formula, symmetry, system, method, remark, calculated band gap [eV], lab value
LaCr12, I4/mmm, -, DFT-r2SCAN, -, 0.00, -
Ti4Ge3O, Cmmm, -, HSE12s, -, 0.00, -
PdNi8CuSn2, P3m1, -, DFT-HSE06, -, 0.00, -
In3IrO6, R-3, -, GW (G0W0@r2SCAN), -, 0.92, -
Pt2Al3, P63/mmc, at 3 GPa, DFT-HSE06, -, 0.00, -
In2Ga2SSe5, P-3m1, -, HSE06+D3(BJ), doubtful, 0.40, -
LiZrCoSi, P4_2/mmc, -, DFT-PBEsol, -, 0.00, -
Mg2SnHg2S5, R3m, -, DFT-PBEsol, -, 0.00, -
NaIn3P2Te2, P-4m2, -, CAM-B3LYP, -, 3.84, -
PuNi3, Pm-3m, -, DFT-HSE06, -, 0.00, -
RbAg2AuS2, C2/c, -, DFT-r2SCAN, -, 1.98, -
HfIr7, Fm-3m, -, HSEsol, -, 0.00, -
Au5InF8, R-3m, -, DFT (LDA), -, 0.00, -
wurtzite-stannite Cu2CdGeS4, Pmn21, +1% biaxial strain in the (010) plane, DFT-HSE06, -, 1.73, "unstrained Cu2CdGeS4 (orthorhombic wurtzite-like, Pmn21): band gap 2.05 eV (quoted from earlier experiment)"
Y4SiO8, C2/m, -, DFT (LDA), -, 3.32, -
Ni3Se4, Fd-3m, +1.5% biaxial strain in the (001) plane, HSE12s, -, 0.00, "unstrained Ni3Se4 (C2/m): band gap 0 eV (metallic, no gap)"
Hf2Ta3Si4, P2_1/c, -, DFT-HSE06, -, 0.00, -
SiSSe, P2_1/c, uniaxial strain ∥ [001]: -1%, DFT (LDA), -, 2.39, -
Ti2Pt3S4Se6, P3m1, at 8 GPa, GFN1-xTB (tight binding), -, 0.00, -
IrN, F-43m, -, DFT (LDA), -, 0.00, -
LaScAl2O6, P-3m1, uniaxial strain ∥ [11-20]: +0.5%, DFT-HSE06, -, 5.04, -
Ag2CoSnS4, I-4, +0.5% isotropic strain within the (001) plane, DFT-r2SCAN, -, 0.99, -
ZrAuCuIn, F-43m, -, TPSS, -, 0.00, -
rutile SnO2, P42/mnm, -1.5% biaxial strain in the (100) plane, HSEsol, -, 2.98, "unstrained SnO2 (rutile, P42/mnm): band gap 3.7 eV (0 K)"
MnSTe, P-6m2, -, DFT-HSE06, not the ground state, 0.00, -
LaScPtPdZn4, Amm2, -, SOGGA, -, 0.00, -
CaAuAs, P-62m, -, LDA (VWN), -, 0.00, -
Co2AuSn, P4/mmm, +1% isotropic strain within the (100) plane, DFT (LDA), -, 0.00, -
BiSe2, P-1, pressure: 4 GPa, HSE12+SOC, -, 0.34, -
IrPtNi3Al5, P4mm, -1.2% isotropic strain within the (001) plane, DFT-PBEsol, -, 0.00, -
Na2Sc2As2O, I4/mmm, uniaxial strain ∥ [001]: +3.6%, DFT-PBEsol, -, 0.00, -
MgAs4Se8, C2/m, -, HSE06+D3(BJ), -, 0.00, -